Simulation summary

We ran PBEsol on monoclinic LaY2In3Se6 (C2/c, No. 15) and found that its computed band gap is 0.52 eV. We ran PBEsol on monoclinic InGaB2As4 (Cm, No. 8) (under 10 GPa pressure) and found that its V/N is 17.1 Å^3/atom. When VRh3 (Pm-3m) (-0.8% biaxial strain in the (001) plane) is calculated with MS-PBEl, the V/N is 13.3 Å^3/atom. In experiments on unstrained VRh3 (Pm-3m), the volume is 13.66 Å³/atom (diffraction). We ran PBEsol on trigonal YCu3P2 (P-3m1, No. 164) and found that its V/N is 14.4 Å^3/atom. We ran PBEsol on orthorhombic NaNbF3 (Imma, No. 74) (remark: without LO-TO splitting) and found that its maximum zone-center phonon frequency (no LO-TO splitting) is 512 cm^-1. When W5V3 (Cmmm) is calculated with PBEsol+DMFT, the computed band gap is 0.00 eV. When LaGaO3 (Pm-3m) is calculated with HSE06, the computed band gap is 4.77 eV. In experiments on LaGaO3 (orthorhombic perovskite, Pnma), the band gap is 4.4 eV. When Au (Fm-3m) (+2.4% uniaxial strain along [110]) is calculated with PET-OMat-S (machine-learned potential), the V/N is 17.9 Å^3/atom. When unstrained Au (Fm-3m) is measured, the volume is 16.88 Å³/atom (293 K, diffraction).